First-principles data

formula, space group, system, functional, theoretical energy gap [eV], experimental value
ThNF(10-10) surface, #166, 4.6 Å film, PBEsol, 1.05, bulk ThNF (R-3m): band gap = 3.0 eV (approximate experimental value)
BaSr4O5(010) surface, #12, 3.7 Å film, r2SCAN, 2.31, -
Ti2Rh6B(111) surface, #225, 4.5 Å film, r2SCAN, 0.00, -
HfTi2VSe8, #10, -, BEEF-vdW, 0.00, -
TaSe4, #124, -, r2SCAN, 0.00, -
CdZnS2(110) surface, #31, 6.8 Å film, N12-SX, 3.04, -
Mo4BSi(101) surface, #124, 9.2 Å film, HSE12s, 0.00, -
perovskite RbCuF3(100) surface, #140, 8.8 Å film, HISS, 0.00, -
Ga2PAs, #26, -, HSE06, 1.78, "GaP0.5As0.5 (alloy, F-43m): band gap = 2.05 eV"
CoPtCu, I4mm, "(100) surface, 10.6 Å film", PBEsol+DMFT, 0.00, -
Ta2Ni3(100) surface, #129, 6.3 Å film, HSE06, 0.00, -
Pb2CdO2Cl2, #12, -, HSE06, 3.35, -